| Compound | Symmetry | Method | Result | measured |
|---|---|---|---|---|
| Sr₂CoCmO₆ | P1̄, No. 2 | r²SCAN+U | electron density of states mass 1.2 m_e; effective density of conduction states at 300 K 3.2e+19 per cm³; distance to the next conduction band of its spin 0.10 eV; hole mass 1.0 m_e; hole density of states mass 2.3 m_e; effective density of valence states at 300 K 8.6e+19 per cm³ | - |
| Li3CrF6 | Pna21 | r²SCAN+U | field gradient Vzz (Cr) 1.22 ×10²¹ V/m²; field gradient's asymmetry (Cr) 0.30; quadrupole coupling size (Cr) 4.44 MHz; highest NQR line (Cr) 2.25 MHz | - |
| Ca4SbAs2 | I-42d | r²SCAN+rVV10 | interband ε2 (0.5 eV) 43; interband ε2 (0.75 eV) 13; interband ε2 (1 eV) 5.7; interband ε2 (1.25 eV) 4.9; interband ε2 (1.5 eV) 1.9; interband ε2 (2 eV) 0.30 | - |
| Y3Cu11 | Immm | r2SCAN meta-GGA | nearest neighbours (Cu–Cu) 2.41 Å; nearest neighbours (Y–Cu) 2.84 Å | - |
| Ag₆IrCl₁₂ | R3̄, No. 148 | r²SCAN+rVV10 | volume 22.4 Å³/atom | - |
| La3Cu4Ga7 | C2/m | r2SCAN meta-GGA | electrons per atom (filled shells, Ga 4s) 1.1; band centre from the Fermi level (filled shells, Ga 4s) -6.28 eV; electrons per atom (filled shells, Ga 4p) 2.2; band centre from the Fermi level (filled shells, Ga 4p) -2.79 eV | - |
| CaPt3In2 | P6/mmm | r2SCAN meta-GGA | mean Bader charge (Ca) 1.48 e; mean Bader charge (Pt) -0.88 e; mean Bader charge (In) 0.57 e | - |
| Ca₂Pt₃Sn₅ | Pnma, No. 62 | r2SCAN meta-GGA | bulk modulus 92 GPa | - |
| TiSn(PO₄)₂ | P2₁/m, No. 11 | r2SCAN meta-GGA | distance to the next valence band 0.00 eV | - |
| MnIn₂SnCl₆ | R3̄, No. 148 | r²SCAN+U+rVV10 | mean Bader basin volume (Mn) 11.1 Å³; mean Bader basin volume (In) 31.9 Å³; mean Bader basin volume (Sn) 22.0 Å³; mean Bader basin volume (Cl) 30.3 Å³ | - |
| Mg₅InSn₆ | Immm, No. 71 | r2SCAN meta-GGA | states at Fermi level with spin-orbit coupling 0.36 per eV per atom | - |
| CuO | C2/m | r2SCAN meta-GGA | formation energy -0.67 eV/atom | CuO (monoclinic, C2/c): formation enthalpy -157.3 kJ/mol |
| K₂BaRuO₄ | I4̄m2, No. 119 | r2SCAN meta-GGA | mean Bader basin volume (K) 18.0 Å³; mean Bader basin volume (Ba) 24.2 Å³; mean Bader basin volume (Ru) 18.2 Å³; mean Bader basin volume (O) 15.2 Å³ | - |
| ScIrSn | P-62m | r2SCAN meta-GGA | electrons per atom (filled shells, Sn 5p) 2.9; band centre from the Fermi level (filled shells, Sn 5p) -3.38 eV | - |
| CrPd6Sb | P4/mmm | r2SCAN meta-GGA | states at the Fermi level 0.68 per eV per atom | - |
| KAuZrTe3 | P21/m | r²SCAN shifted to the HSE06 gap+SOC | refractive index at long wavelengths 3.34; electronic permittivity 11.2; refractive index at 589 nm 3.57; birefringence at long wavelengths 0.680; birefringence at 589 nm 0.680; onset of direct absorption at 1 per μm 0.65 eV | - |
| LaCu₃Al₂ | Cmmm, No. 65 | r2SCAN meta-GGA | formation energy -0.40 eV/atom | - |
| Y₅Rh₄Sn | P4/mmm, No. 123 | r2SCAN meta-GGA | unscreened plasma energy of free electrons 3.88 eV; least unscreened plasma energy over polarisations 3.27 eV; lowest plasmon 11.60 eV; plasmonic quality −ε1/ε2 at 633 nm 0.28; sunlight absorbed by an opaque piece 41 %; daylight through a 10 nm film 37 % | - |
| PbTcO₄I | C2/m, No. 12 | r²SCAN+SOC | valence spin splitting 0.00 meV; valence spin splitting coefficient α 0.00 eV Å; conduction spin splitting 0.00 meV; conduction spin splitting coefficient α 0.00 eV Å | - |
| Zr₄AuSnC₂ | P6̄m2, No. 187 | r2SCAN meta-GGA | interband ε2 (0.5 eV) 53; interband ε2 (0.75 eV) 31; interband ε2 (1 eV) 39; interband ε2 (1.25 eV) 26; interband ε2 (1.5 eV) 16; interband ε2 (2 eV) 16 | - |
| K₄MgW₃O₁₂ | P1̄, No. 2 | r2SCAN meta-GGA | nearest neighbours (W–O) 1.76 Å; nearest neighbours (Mg–O) 1.99 Å; nearest neighbours (K–O) 2.61 Å | - |
| C20H28AuS6 | P-1 | r²SCAN+rVV10 | states at Fermi level with spin-orbit coupling 0.06 per eV per atom | - |
| Sr₂CaWO₆ | Pmmn, No. 59 | HSE06 hybrid DFT | theoretical least direct gap 4.34 eV; theoretical band gap with spin-orbit coupling 4.31 eV; theoretical least direct gap with spin-orbit coupling 4.33 eV | Sr2CaWO6 (P21/c): band gap 3.6 eV (powder, diffuse reflectance); Sr2CaWO6 (double perovskite, P21/c): band gap 3.51 eV (powder, optical gap quoted from earlier work) |
| Ca2InSn | Fm-3m | r2SCAN meta-GGA | interband ε2 (3 eV) 10; interband ε2 (5 eV) 5.3 | - |